Computed values

TiN [I4/mmm], under +2.25% of biaxial strain in the (001) plane
functional: PBE
unit-cell parameter a: 3.071 Å
lattice constant c: 4.211 Å

HfZrCN [R3m]
functional: r²SCAN
unit-cell parameter a: 3.259 Å
lattice constant c: 16.02 Å

HfSnS4 [P-3m1], phosphorus dopant on a sulfur site (next to 3 Hf), substituted fraction x = 1/16
functional: PBE+D3(BJ)
unit-cell parameter a: 3.636 Å
lattice constant c: 11.36 Å
⟨d_NN⟩ (dopant site, 3-fold coordination): 2.577 Å
change in average atomic volume: -1.717 %

MnTaSe2Te2 [P-6m2], Pb substituting for Mn, 1 in 4
functional: rVV10
remark: not the ground state
unit-cell parameter a: 3.620 Å
lattice constant c: 13.48 Å
⟨d_NN⟩ (dopant site, 6-fold coordination): 3.038 Å
change in average atomic volume: 4.749 %

scrutinyite-type SnO2, antimony dopant on a tin site, substituted fraction x = 1/8
functional: PBE
unit-cell parameter a: 4.814 Å
b-axis lattice constant: 5.857 Å
lattice constant c: 5.341 Å
⟨d_NN⟩ (dopant site, 6-fold coordination): 2.065 Å
change in average atomic volume: 1.741 %

ordered Ge0.75Si0.25O2 [P2]
functional: PBE
unit-cell parameter a: 4.309 Å
b-axis lattice constant: 5.331 Å
lattice constant c: 4.758 Å

CdHgTe2 [Cm]
functional: PBEsol
unit-cell parameter a: 15.24 Å
b-axis lattice constant: 4.602 Å
lattice constant c: 7.955 Å
crystal density: 6.869 g/cc
average nearest-neighbour interatomic distance: 2.812 Å
conventional unit cell angle β: 100.1 °

TiSi3O8 [Immm], P substituting for O (site 2 of 3), 1 in 24
functional: PBEsol
unit-cell parameter a: 5.434 Å
b-axis lattice constant: 6.043 Å
lattice constant c: 7.017 Å
⟨d_NN⟩ (dopant site, 3-fold coordination): 2.216 Å
change in average atomic volume: 12.97 %

AlN [Fm-3m]
functional: PBEsol
unit-cell parameter a: 4.045 Å
crystal density: 4.114 g/cc
average nearest-neighbour interatomic distance: 2.022 Å
avg. distance from Al to its 6 NNs: 2.022 Å
lab value: a = 4.045 Å (rock-salt (B1), X-ray powder diffraction); AlN (wurtzite, P63mc): density 3230 kg/m³, or 3.23 g/cm³ (300 K)

MnO2 [P42nm], chlorine dopant on an oxygen site, substituted fraction x = 1/24
functional: PBE
unit-cell parameter a: 4.498 Å
lattice constant c: 2.893 Å
⟨d_NN⟩ (dopant site, 3-fold coordination): 2.191 Å
change in average atomic volume: 3.493 %

NaN3 [C2/m]
functional: PBEsol
remark: doubtful
unit-cell parameter a: 6.227 Å
lattice constant c: 5.340 Å
lab value: a = 6.211, b = 3.658, c = 5.323 Å (on the paper's own axes)

corundum-type Ti2O3 [R-3c], zirconium dopant on a titanium site, 6.25% Zr-doped
functional: PBE
unit-cell parameter a: 5.131 Å
lattice constant c: 14.10 Å
⟨d_NN⟩ (dopant site, 6-fold coordination): 2.128 Å
change in average atomic volume: 1.566 %

In6SbAs2P3 [P31m], lead dopant on an indium site (next to 1 As and 3 P), 16.7% Pb-doped
functional: r²SCAN
unit-cell parameter a: 7.529 Å
lattice constant c: 7.137 Å
⟨d_NN⟩ (dopant site, 4-fold coordination): 2.811 Å
change in average atomic volume: 3.921 %

monoclinic InGaO3
functional: PBEsol
unit-cell parameter a: 13.00 Å
b-axis lattice constant: 3.233 Å
lattice constant c: 6.020 Å
crystal density: 6.237 g/cc
average nearest-neighbour interatomic distance: 1.903 Å
conventional unit cell angle β: 101.8 °

YScInN3 [P3m1], Ti substituting for Sc, 1 in 4
functional: r²SCAN
unit-cell parameter a: 3.314 Å
lattice constant c: 8.022 Å
⟨d_NN⟩ (dopant site, 6-fold coordination): 2.223 Å
change in average atomic volume: -1.510 %

GaAlSb2 [C2/m]
functional: r²SCAN
unit-cell parameter a: 7.549 Å
b-axis lattice constant: 3.282 Å
lattice constant c: 7.587 Å

Lu2FeAl3 [R-3m]
functional: PBE
unit-cell parameter a: 5.442 Å
lattice constant c: 12.88 Å

IrTe2 [C2/m], +0.75% biaxial strain in the (11-20) plane
functional: PBE+D3(BJ)
unit-cell parameter a: 6.874 Å
b-axis lattice constant: 3.913 Å
lattice constant c: 5.330 Å

orthorhombic PtSi [Pnma]
functional: PBEsol
unit-cell parameter a: 5.580 Å
b-axis lattice constant: 3.603 Å
lattice constant c: 5.925 Å
lab value: a = 5.595, b = 3.603, c = 5.932 Å (diffraction, on the paper's own axes)

ordered Ta0.5Nb0.5P [Cm], silicon dopant on a phosphorus site (site 7 of 8), 6.25% Si-doped
functional: PBE
unit-cell parameter a: 11.88 Å
b-axis lattice constant: 3.342 Å
lattice constant c: 13.43 Å
⟨d_NN⟩ (dopant site, 6-fold coordination): 2.577 Å
change in average atomic volume: 0.385 %

Mg3Zn2CdO6 [P31m], lithium dopant on a zinc site, substituted fraction x = 1/6
functional: r²SCAN
unit-cell parameter a: 5.722 Å
lattice constant c: 5.231 Å
⟨d_NN⟩ (dopant site, 4-fold coordination): 1.963 Å
change in average atomic volume: -0.938 %

K3B2Ta3O12 [P-62m]
functional: PBEsol
unit-cell parameter a: 8.813 Å
lattice constant c: 3.909 Å
crystal density: 5.518 g/cc
average nearest-neighbour interatomic distance: 1.843 Å
avg. distance from K to its 17 NNs: 3.077 Å
lab value: a = 8.782, c = 3.899 Å (diffraction), density 5.61 g/cm³ (single crystal, measured density)

Y2GeI2 [C2/m]
functional: PBE+D3(BJ)
unit-cell parameter a: 7.226 Å
b-axis lattice constant: 4.199 Å
lattice constant c: 10.71 Å
crystal density: 5.285 g/cc
average nearest-neighbour interatomic distance: 2.974 Å
avg. distance from Y to its 6 NNs: 3.003 Å

SbAlSe3 [P3m1]
functional: PBE+D3(BJ)
unit-cell parameter a: 3.927 Å
lattice constant c: 9.760 Å

sinoite (Si2N2O), boron dopant on a silicon site, substituted fraction x = 1/12
functional: PBE
unit-cell parameter a: 8.894 Å
b-axis lattice constant: 5.491 Å
lattice constant c: 4.861 Å
⟨d_NN⟩ (dopant site, 4-fold coordination): 1.563 Å
change in average atomic volume: -2.521 %

TaWMo3 [Cm]
functional: PBEsol
unit-cell parameter a: 12.99 Å
b-axis lattice constant: 4.472 Å
lattice constant c: 2.746 Å
crystal density: 13.72 g/cc
average nearest-neighbour interatomic distance: 2.705 Å
conventional unit cell angle β: 97.90 °

ZrSe3, phosphorus dopant on a selenium site (4-fold site) in a sheet, substituted fraction x = 1/24
functional: PBE
unit-cell parameter a: 3.750 Å
b-axis lattice constant: 5.456 Å
thickness d from the bottommost to the topmost atom: 6.273 Å
⟨d_NN⟩ (dopant site, 4-fold coordination): 2.769 Å
relative change in area per atom: -1.272 %

ordered HgSe0.25S0.75 [P-43m]
functional: PBEsol
unit-cell parameter a: 5.953 Å

Ti4NbN5 [Immm], oxygen dopant on a nitrogen site (site 3 of 3), 10% O-doped
functional: PBE
unit-cell parameter a: 3.031 Å
b-axis lattice constant: 4.302 Å
lattice constant c: 15.20 Å
⟨d_NN⟩ (dopant site, 6-fold coordination): 2.247 Å
change in average atomic volume: 0.622 %

BaTiO3 [P4mm], -2.4% biaxial strain in the (001) plane
functional: PBE
unit-cell parameter a: 3.900 Å
lab value: unstrained BaTiO3 (tetragonal, P4mm): a = 3.995, c = 4.034 Å (phase stable 278-393 K)

tetragonal perovskite PbTiO3
functional: PBE
unit-cell parameter a: 3.842 Å
lattice constant c: 4.761 Å
lab value: a = 3.9, c = 4.14 Å (tetragonal perovskite (E2_1))

ordered HfSeTe0.75S0.25, 2D form
functional: PBEsol
unit-cell parameter a: 7.502 Å
average nearest-neighbour interatomic distance: 2.656 Å
thickness d from the bottommost to the topmost atom: 3.404 Å
avg. distance from Hf to its 6 NNs: 2.716 Å